Simulation summary

Q: What does hybrid DFT (HSE06) give for cesium tetrabromopalladate(II) (Cs₂PdBr₄) (P4/mmm, tetragonal)?
A: The calculated band gap is 2.78 eV.

Task: estimate the hybrid DFT (HSE06) result for BaZnSb₂ (I4/mmm, tetragonal).
Answer: calculated band gap 0.00 eV

Q: What does hybrid DFT (HSE06) give for BaNiC₂ (P4/nmm, tetragonal)?
A: The calculated band gap is 0.86 eV.

Q: What does hybrid DFT (HSE06) give for LiMg₂In (Fm3̄m, cubic)?
A: The calculated band gap is 0.00 eV.

Q: What does r2SCAN+rVV10 give for Na6PdI8 (I4/mmm)?
A: The calculated band gap is 1.22 eV.

Task: estimate the hybrid DFT (HSE06) result for K₄Fe₃F₁₂ (R3̄m, rhombohedral).
Answer: calculated band gap 2.26 eV

Task: estimate the DFT (PBE) result for indium zinc sulfide (ZnIn₂S₄) (R3̄m, rhombohedral).
Answer: calculated band gap 0.65 eV
Measurements on ZnIn2S4 (phase not stated) find a band gap of 2.2 eV.

Task: estimate the PBE0 result for BiAlF₆ (P4₁22, tetragonal).
Answer: calculated band gap 7.13 eV

Q: What does hybrid DFT (HSE06) give for PaOF₃ (C2/m, monoclinic)?
A: The calculated band gap is 5.11 eV.

Task: estimate the r2SCAN+U result for Sr₂NiRhO₆ (I4/m, tetragonal).
Answer: calculated band gap 0.30 eV

Task: estimate the DFT (PBE) result for LiMgF3 (R3c).
Answer: calculated band gap 7.48 eV

Q: What does hybrid DFT (HSE06) give for Ba₄(Se₂)(SeH)₂F₄ (I4/mmm, tetragonal)?
A: The calculated band gap is 2.57 eV.

Task: estimate the hybrid DFT (HSE06) result for YH2BO4 (Fdd2).
Answer: calculated band gap 6.79 eV

Q: What does r2SCANh give for MgZn3O4 (Pm-3m)?
A: The calculated band gap is 2.86 eV.
In the lab, MgZn3O4 (alloy, P63mc) shows a band gap of 3.83 eV (film, optical absorption).

Q: What does hybrid DFT (HSE06) give for SiCl₃ (C2/m, monoclinic)?
A: The calculated band gap is 6.15 eV.

Q: What does DFT (r2SCAN) give for KVO₂ (Pna2₁, orthorhombic)?
A: The calculated band gap is 0.10 eV.

Task: estimate the r2SCAN+rVV10 result for LiScSe2 (P2/m).
Answer: calculated band gap 1.09 eV

Task: estimate the hybrid DFT (HSE06) result for Be₃WN₄ (Pmn2₁, orthorhombic).
Answer: calculated band gap 4.11 eV

Task: estimate the r2SCAN+rVV10 result for Lu₂HfN₃Cl (P6̄m2, hexagonal).
Answer: calculated band gap 1.56 eV

Task: estimate the rev-vdW-DF2 result for WSCl (F4̄3m, cubic).
Answer: calculated band gap 0.95 eV

Q: What does hybrid DFT (HSE06) give for Ni₅V₂O₈F₄ (C2/m, monoclinic)?
A: The calculated band gap is 3.90 eV.

Q: What does hybrid DFT (HSE06) give for BiTeBr (Pnma)?
A: The calculated band gap is 1.79 eV.
As measured, BiTeBr (CdI2 type) has a band gap of 0.6 eV (approximate).

Task: estimate the r2SCAN+U result for TlCo₂F₆ (Imma, orthorhombic).
Answer: calculated band gap 0.52 eV

Task: estimate the hybrid DFT (HSE06) result for YSeCl₇ (R3, rhombohedral).
Answer: calculated band gap 3.06 eV